First-principles data

Crystal & Symmetry & Case & Method & Remark & Result & measured \\
\hline
Zn$_{4}$SeTe$_{3}$ & P3m1, no. 156 & - & SCAN & doubtful: the cell isn't fully relaxed & hole eff. mass (directional harmonic avg.) 0.256 m_0 & - \\
FeNi & R-3m, no. 166 & - & EAM (force field) & - & cell volume per atom 11.2 Å³ per atom & FeNi (P4/mmm): volume = 11.49 Å³/atom (diffraction) \\
IGZO & R3m, no. 160 & +1.5% [0001] uniaxial strain & GGA-PBE & - & calculated minimum direct band gap 1.294 eV & unstrained InGaZnO4 (R-3m): band gap = 3.5 eV (single crystal) \\
YIn$_{3}$Al$_{2}$N$_{6}$ & Cm, no. 8 & - & r²SCAN & - & hole eff. mass (directional harmonic avg.) 1.187 m_0 & - \\
MgZnF$_{4}$ & Cmmm, no. 65 & - & GGA-PBE & - & calculated energy gap 4.80 eV & - \\
Ca$_{2}$Cr$_{2}$BO$_{7}$ & P-42$_{1}$m, no. 113 & - & PBE+U & - & max. atomic spin moment m$_{s}$ 2.570 μB & - \\
wurtzite SiGe & P63mc & -1.6% biaxial strain in the (0001) plane & PET-OMat-S (machine-learned potential) & without LO-TO splitting & top zone-centre optical mode 409 cm-1 & Si0.5Ge0.5 (diamond-type random alloy, Fd-3m): highest zone-centre phonon = 490 cm⁻¹ (film, 300 K, Raman scattering) \\
BaSr$_{2}$Sn$_{3}$O$_{6}$ & C2, no. 5 & - & r²SCAN & - & cell volume per atom 17.7 Å³ per atom & - \\
MnFe$_{2}$Co$_{4}$Ni$_{5}$ & Pmmm, no. 47 & - & vdW-DF & - & magnetic moment per atom 1.36 Bohr magnetons per atom & - \\
ZrMoCN & P3m1 & - & PET-MAD-S 1.6 (machine-learned potential) & - & bulk elastic modulus 244 GPa & - \\
Sn$_{3}$PbO$_{4}$ & - & freestanding sheet, uniaxial strain of +1.6% in the sheet plane, transverse to the shortest primitive vector & GGA-PBEsol & - & min. optical phonon freq. at Γ (imag. as negative) 50.89 cm-1 & - \\
manganese disulfide & Pa-3, no. 205 & ↑↓↑↓ spin stacking of (111) planes & GGA-PBEsol & - & calculated energy gap 0.00 eV & - \\
Ta$_{2}$NbCN$_{2}$ & P3m1, no. 156 & - & PET-OMAD-S (machine-learned potential) & - & Hill-averaged shear modulus G$_{H}$ 177.6 GPa; isotropic Young's modulus in the Voigt–Reuss–Hill (VRH) scheme 443.9 GPa; c$_{11}$ 510.5 GPa; c$_{12}$ 165.4 GPa; c$_{13}$ 163.6 GPa; c$_{33}$ 673.1 GPa & - \\
CdZn$_{3}$O$_{4}$ & Cm, no. 8 & -1% [100] uniaxial strain & GGA-PBE & - & hole eff. mass (directional harmonic avg.) 0.241 m_0; energy difference ΔE with respect to the unstrained lattice 0.421 meV atom⁻¹; longitudinal stress in uniaxial tension (+) or compression (−) -0.925 GPa & - \\
PbSn & I-4m2 & at 1 GPa & GGA-PBE & - & length of lattice vector a 6.070 Å; c-axis length 3.281 Å; D$_{calc}$ 8.953 g/cm³; mean nearest-neighbor separation 3.144 Å; minimum distance from Pb to its nearest neighbors 3.144 Å; longest Pb–neighbour distance in the first coordination sphere 3.281 Å & - \\
Lu3TaO7 & C2221 & - & GGA-PBEsol & - & average electron effective mass 1.28 m_0 & - \\